Simulation summary

Q: What does RPBE give for trigonal Ru3PtNi3Ge4 (P3m1) (ε_biax = -2.25% in the (0001) plane)?
A: The density of states within about 0.4 eV of the Fermi level is 0.707 states/eV per atom.

Q: What does MACE-MPA-0 (machine-learned potential) give for hexagonal Hf3Nb2Al3 (P63/mcm)?
A: The energy of formation is -0.35 eV/atom.

Q: What does DFT-PBEsol give for orthorhombic CaMgF4 (Cmc21) (remark: doubtful: it includes the strain energy of another functional's geometry)?
A: The energy of formation is -3.69 eV/atom.

Q: What does DFT-PBEsol give for tetragonal Fe2Pt3Pd3 (P4mm) (ε_biax = +2.4% in the (001) plane) (remark: doubtful)?
A: The energy relative to the unstrained cell is 12.03 meV/atom.

Experimentally, HgIn2S4 (spinel, Fd-3m) at ambient pressure has a density of 5.815 g/cm³ (X-ray density).
Task: estimate the DFT-PBEsol result for tetragonal mercury indium sulfide (I-4) (P = 2 GPa).
Answer: lattice constant a 5.528 Å, lattice constant c 10.90 Å, density 5.566 g/cm³, mean distance to the nearest neighbour 2.468 Å and mean distance from the In site to its 4 nearest neighbours 2.461 Å

Q: What does DFT-PBE give for hexagonal PdNiSi (P-62m) (ε_biax = +2% in the (11-20) plane)?
A: The strain normal to the (11-20) plane is -2.333 %.

Experimentally, unstrained BP (F-43m) has a band gap of 2.1 eV.
Task: estimate the rSCAN result for zinc-blende BP (F-43m) (+1.2% biaxial strain in the (110) plane).
Answer: calculated band gap 1.32 eV

Q: What does DFT (r2SCAN) give for monoclinic ordered Ta0.4Nb0.6N (C2/m)?
A: The shortest distance from N to its first shell of neighbours is 2.119 Å and the longest distance from N to its first shell of neighbours is 2.271 Å.